DFT results

compound; symmetry; case; method; remark; result; observed
NaY2CuSe4; Cmcm, orthorhombic; -; r2SCAN meta-GGA; -; volume 24.3 Å³/atom; -
MnGeO3(SO4); P-3; -; r2SCAN+rVV10; -; magnetic moment 0.00 μB/atom; -
K2PbSnBr2Cl4; P21/c, monoclinic; (130) slab; r2SCAN+rVV10; perhaps lowered by a distortion; surface energy 0.27 J/m2; -
HfAl2; I41/amd, tetragonal; (001) slab; r2SCAN meta-GGA; -; work function 4.18 eV; -
CdZn4S5; P3m1; -; HSE06 hybrid DFT; -; theoretical band gap 2.58 eV; CdZn4S5 (alloy, F-43m): band gap = 3.25 eV (film, 190 nm, optical absorption)
GaS; R-3m; -; HSE06 hybrid DFT; -; theoretical band gap 2.67 eV; GaS (3-layer polytype, R-3m): band gap = 2.55 eV (film, room-temperature photoluminescence)
Na2Dy8Ge6O24(O2); P-3, trigonal; -; HSE06 hybrid DFT; 4f levels left out; "theoretical least direct gap 5.15 eV; theoretical band gap with spin-orbit coupling 5.11 eV"; -
Y11MnGa20O48; C2, monoclinic; -; r2SCANh; -; volume 11.4 Å³/atom; -
Ti2GeSe; Pmma, orthorhombic; (011) slab; r2SCAN+rVV10; -; work function 4.51 eV; -
CsBO2; R-3c, rhombohedral; -; r2SCAN meta-GGA; -; "density 3.86 g/cm³; energy above competing phases -54 meV/atom; cohesive energy 5.57 eV/atom"; CsBO2 (cubic): density = 3.7 g/cm³ (approximate)
KIn(SH)3; R-3; -; r2SCAN+rVV10; -; formation energy -0.55 eV/atom; -
RbRhGe; P4/nmm, tetragonal; -; r2SCAN meta-GGA; -; volume 33.0 Å³/atom; -
TaNiRh; I4mm, tetragonal; (001) slab, no spin; r2SCAN meta-GGA; -; surface energy 2.37 J/m2; -
Bi2MgS4; Fd-3m, cubic; -; HSE06 hybrid DFT; -; "theoretical least direct gap 2.86 eV; density 5.20 g/cm³; energy above competing phases 59 meV/atom"; -
Pr2TcO5; I4/m, tetragonal; -; r2SCAN meta-GGA; -; volume 14.6 Å³/atom; -
dmitryivanovite (CaAl2O4); -; no spin; r2SCAN meta-GGA; -; formation energy -3.32 eV/atom; CaAl2O4 (P21/c): formation enthalpy = -2327 kJ/mol (298 K)
Na2MgSnSi4O12; P2/c, monoclinic; -; HSE06 hybrid DFT; -; theoretical band gap 5.63 eV; -
Ca2SnO4; Pbam, orthorhombic; -; r2SCAN meta-GGA; -; volume 13.0 Å³/atom; volume = 13.02 Å³/atom (diffraction)
Ag24OS7Br8; P-1; -; r2SCANh; -; magnetic moment 0.00 μB/atom; -
Cs2Hf12N15; C2/m, monoclinic; -; r2SCAN meta-GGA; -; volume 14.2 Å³/atom; -
AuScHf2N2; P63/mmc, hexagonal; -; DFT-LDA; -; magnetic moment 0.00 μB/atom; -
MoSi2N4; P63/mmc, hexagonal; -; r2SCAN meta-GGA; -; "density 4.73 g/cm³; cohesive energy 5.97 eV/atom"; -
B2SO6; P21/c; -; r2SCAN+rVV10; -; formation energy -1.96 eV/atom; -
LiAl4Sb4Br; Pmn21, orthorhombic; -; r2SCAN+rVV10; -; "shear modulus 18 GPa; Young's modulus 48 GPa"; -
Ni3Pd2Ga10; R-3m; -; r2SCAN meta-GGA; -; volume 15.8 Å³/atom; -
Rb2Mg3Mo6O16; P-3m1, trigonal; -; r2SCAN meta-GGA; -; "strongest infrared line 401 cm⁻¹; strength of the strongest infrared line 5271 km/mol per formula unit; strength per volume of all the infrared lines 50.96 km/mol per Å³; share of the strongest infrared line in the strength of all 29 %; highest vibration at Γ, without the longitudinal shift 822 cm⁻¹"; -
Cu5Si2S7; Cc, monoclinic; -; r2SCAN meta-GGA; -; "density 4.07 g/cm³; energy above competing phases 8 meV/atom; cohesive energy 4.08 eV/atom; states at Fermi level 0.53 per eV per atom"; Cu5Si2S7 (monoclinic): density = 4.1 g/cm³
Li11CuMo6O24; P1, triclinic; (1-10) slab; r2SCAN meta-GGA; -; surface energy 0.46 J/m2; -
fcc Ir; Fm-3m, cubic; -; DFT (PBEsol); -; formation energy 0.00 eV/atom; -
Rb4Y2CdHfO8; Cmce, orthorhombic; -; r2SCAN+rVV10; -; formation energy -2.68 eV/atom; -
1T-TiS2; -; -; r2SCAN+D4; -; formation energy -1.52 eV/atom; formation enthalpy = -407.1 kJ/mol (hexagonal, 298 K)
AcCo2Al9; P6/mmm; (11-21) surface, no spin; r2SCAN meta-GGA; -; surface energy 1.43 J/m2; -